Calculated properties

DFT (PBEsol) gives Nb₃Cu in #223 a V/N of 16.2 Å^3/atom.
WC predicts that Y₂In₂AlN₅ in #166 has a hole effective mass mh* harmonically averaged over directions of 0.625 m_0.
DFT (r2SCAN) predicts that LaScS₂ in #166 has a V/N of 21.3 Å^3/atom.
HSE12s gives Pd₅AuCu₂ in #139 a mean density of states in a window of roughly ±0.2 eV centred on EF of 0.555 states/eV per atom.
hybrid DFT (HSE06) gives Mn₂CdHgS₃Se in #6 (remark: not the ground state) a lowest ω_opt(Γ) (< 0 if imaginary) of 30.60 cm-1.
DFT (LDA) predicts that chalcopyrite CuAlSe₂ in #122 (+2.25% uniaxial strain along [110]) has a V/N of 21.0 Å^3/atom. Measurements on unstrained CuAlSe2 (I-42d) find a volume of 21.54 Å³/atom (diffraction).
PET-OMAD-S (machine-learned potential) predicts that antifluorite Be₂Si has a lowest ω_opt(Γ) (< 0 if imaginary) of 365.4 cm-1.
hybrid DFT (HSE06) gives Ba₂La₂O₂S₃ in #12 a calculated minimum direct band gap of 3.251 eV.
rev-vdW-DF2 gives NbS₂H in #160 a formation energy per atom of -0.99 eV/atom.
PET-MAD-S 1.6+D3(BJ) (machine-learned potential) gives Be₂Cd₂Se₃S in #8 a Hill shear modulus of 29.93 GPa, a VRH-averaged elastic modulus E of 77.91 GPa, a Poisson's ratio from the Hill-averaged bulk and shear moduli of 0.302, a longitudinal wave velocity of the polycrystalline aggregate of 4.569 km/s, an isotropic aggregate VS of 2.435 km/s and a Debye temperature from elastic constants of 293.3 K.
r2SCAN+SOC predicts that AgScSe2 in I-42d (on the lattice of AgInSe2) has a calculated minimum direct band gap of 2.223 eV.
DFT (PBEsol) predicts that Mg2ZnCdS4 in I-4 has a longitudinal wave velocity of the polycrystalline aggregate of 5.243 km/s, an isotropic aggregate VS of 2.500 km/s and a Debye temperature from elastic constants of 297.9 K.
DFT (PBEsol) gives La2SrSnO6 in R-3 a direction-averaged n(0) of 2.082 and a birefringence (ne − no) of -0.079.
DFT (r2SCAN) gives Zr₄Mo in #12 (on the lattice of Ta4Mo) a resistivity ρ at 300 K of 54.8 uOhm cm.
SOGGA predicts that GeSi₁₀C in #156 (-3% biaxial strain in the (0001) plane, other dimensions held) (remark: without LO-TO splitting) has a highest Γ-point phonon frequency of 734 cm-1.
MVS predicts that Ru₅Ge₂Si₃ in #123 has a calculated energy band gap of 0.00 eV.
LAK gives Y₂InCu₃ in #99 a mean density of states in a window of roughly ±0.2 eV centred on EF of 0.573 states/eV per atom.
DFT (r2SCAN) predicts that La2Zn3 in P-3m1 has a ρ of 6.735 g/cm³, an avg. NN distance rNN of 2.796 angstrom, a lattice parameter a of 4.400 angstrom, a c lattice constant of 6.969 angstrom and a ⟨dNN⟩ (La site, 7-fold coordination) of 3.187 angstrom.
HSE06+SOC gives HfV₂S₄Se₂ in #164 a highest spin moment of any atom of 1.345 μ_B and a max. abs. orbital moment on a single atom of 0.017 μ_B.
DFT (PBEsol) gives RbIF₆ in #166 a second-order elastic constant C13 of 5.71 GPa, a second-order elastic constant C33 of 21.79 GPa, a second-order elastic constant C44 of 4.28 GPa, a Poisson's ratio from the Hill-averaged bulk and shear moduli of 0.307, a longitudinal wave velocity of the polycrystalline aggregate of 2.358 km/s and an isotropic aggregate VS of 1.244 km/s.
DFT (r2SCAN) predicts that Pb₃Sn₂SeTe₄ in #166 (+0.8% biaxial strain in the (11-20) plane) (remark: without LO-TO splitting) has a highest Γ-point phonon frequency of 135 cm-1.
RS-DDH gives Al₂PAs in #160 (+1.5% biaxial strain in the (0001) plane) a calculated minimum direct band gap of 2.705 eV.
DFT (r2SCAN) predicts that LaIn₂HgSi in #107 has a V/N of 24.8 Å^3/atom.
rVV10 predicts that NbSnS₂Se₂ in #164 (+2.4% biaxial strain in the (0001) plane, other dimensions held) has a lowest ω_opt(Γ) (< 0 if imaginary) of 27.27 cm-1.
optPBE-vdW gives LaPd2 in Fd-3m a mean density of states in a window of roughly ±0.2 eV centred on EF of 0.459 states/eV per atom.
AM05 predicts that Co₂NiIn₂ in #160 (on the lattice of Co2NiAl2) has a mean density of states in a window of roughly ±0.2 eV centred on EF of 1.168 states/eV per atom, a DOS spin polarization near EF of -59.26 % and a highest spin moment of any atom of 0.925 μ_B.
DFT (PBEsol) gives MgHg₄S₃Te₂ in #160 a formation energy per atom of -0.27 eV/atom.
DFT (r2SCAN) gives NaYO₂ in #194 (+2% uniaxial strain along [11-20], other dimensions held) a calculated energy band gap of 4.45 eV.
DFT (r2SCAN) predicts that MoAl in #63 has a V/N of 15.1 Å^3/atom.
DFT (r2SCAN) predicts that MnPdNi10 in C2/m (remark: without LO-TO splitting) has a highest Γ-point phonon frequency of 291 cm-1.
MACE-MPA-0 (machine-learned potential) predicts that Nb₈AsP₇ in #35 (+1.6% biaxial strain in the (010) plane, other dimensions held) (remark: without LO-TO splitting) has a highest Γ-point phonon frequency of 266 cm-1.
DFT (PBEsol) gives Nb₂AlC in #166 a mean density of states in a window of roughly ±0.2 eV centred on EF of 0.537 states/eV per atom and a mean carrier speed at the Fermi energy of 4.165 10⁵ m/s.